DFT results

Q: What does SCAN give for tetragonal SiC in P4$_2$/mnm, #136 ((001) in-plane biaxial strain of -1.6%)?
A: The computed band gap is 2.40 eV.
Experimentally, unstrained SiC (phase not stated) has a band gap of 3.26 eV.

Task: estimate the HSE06+D3(BJ) result for Bi2Se2Te in C2/m.
Answer: computed band gap 1.04 eV
When Bi2Se2Te (alloy, R-3m) is measured, the band gap is 0.25 eV (ARPES at 10-80 K).

Task: estimate the hybrid DFT (HSE06) result for hexagonal MoTe$_2$ (uniaxially strained by +2% along [0001], zero transverse strain).
Answer: computed band gap 1.28 eV
Experiment gives unstrained MoTe2 (2H (alpha), P63/mmc) a band gap of 0.96 eV (77 K, scanning tunneling spectroscopy).

Task: estimate the hybrid DFT (HSE06) result for monoclinic Ag$_2$CdSiSe$_3$Te in Cm, #8 ((100) in-plane biaxial strain of +3%).
Answer: computed band gap 1.08 eV

Q: What does v2-sregTM give for rhombohedral SrMg$_2$Pd in R3m, #160?
A: The computed band gap is 0.00 eV.

Q: What does GW (G0W0 from HSE06) give for monoclinic ordered Sn$_{0.125}$Si$_{0.875}$ in Cm, #8 ((001) in-plane biaxial strain of -1.6%)?
A: The computed band gap is 0.72 eV.

Q: What does hybrid DFT (HSE06) give for trigonal NbWSeTe$_3$ in P3m1, #156?
A: The computed band gap is 0.00 eV.

Q: What does hybrid DFT (HSE06) give for rhombohedral Pb$_2$ZnSnSe$_4$ in R$\bar{3}$m, #166?
A: The computed band gap is 0.27 eV.

Task: estimate the HSE03 result for trigonal V$_3$TiC$_2$Ge$_2$ in P3m1, #156.
Answer: computed band gap 0.00 eV

Q: What does DFT (r2SCAN) give for trigonal ZnHg$_5$S$_2$Te$_4$ in P3m1, #156?
A: The computed band gap is 0.00 eV.

Q: What does HLE17 give for monoclinic Tl$_2$HSBr in P2$_1$/m, #11?
A: The computed band gap is 2.76 eV.

Q: What does DFT (PBEsol) give for rhombohedral Ru$_2$CO in R3m, #160?
A: The computed band gap is 0.00 eV.

Q: What does hybrid DFT (HSE06) give for TaB in Cmcm (+1.5% shear strain between [100] and [010])?
A: The computed band gap is 0.00 eV.
Experiment gives unstrained TaB (Cmcm) a band gap of 0 eV (a metal, no gap).

Q: What does hybrid DFT (HSE06) give for rhombohedral NiRhF$_6$ in R$\bar{3}$, #148 ((0001) in-plane biaxial strain of +2.4%)?
A: The computed band gap is 2.05 eV.

Task: estimate the hybrid DFT (HSE06) result for MgSeO4 in I-4.
Answer: computed band gap 6.27 eV

Q: What does r²SCAN+D3(BJ) give for tetragonal K$_4$H$_3$F in I4/mmm, #139?
A: The computed band gap is 4.14 eV.

Q: What does HSE12s give for rhombohedral InGa$_5$AlSb$_7$ in R3m, #160?
A: The computed band gap is 0.67 eV.

Q: What does HLE16 give for monoclinic ordered Sr$_{0.2}$Ca$_{0.8}$S in C2/m, #12?
A: The computed band gap is 3.44 eV.

Q: What does HSE12 give for monoclinic CdCN$_2$ in P2$_1$/c, #14 (at the lattice parameters of HgCN$_2$)?
A: The computed band gap is 3.31 eV.

Task: estimate the vdW-DF2 result for orthorhombic CuAlSeTe in I2$_1$2$_1$2$_1$, #24.
Answer: computed band gap 0.48 eV

Q: What does hybrid DFT (HSE06) give for tetragonal Rb$_2$HfBr$_6$ in I4/m, #87?
A: The computed band gap is 4.39 eV.

Q: What does DFT (LDA) give for trigonal Hf$_2$PtS$_4$Se$_2$ in P3m1, #156?
A: The computed band gap is 0.40 eV.

Task: estimate the hybrid DFT (HSE06) result for orthorhombic Ca$_2$HgF$_6$ in Immm, #71.
Answer: computed band gap 5.08 eV

Task: estimate the r²SCAN50+SOC result for tetragonal BeCu$_2$SiTe$_4$ in I$\bar{4}$, #82.
Answer: computed band gap 3.59 eV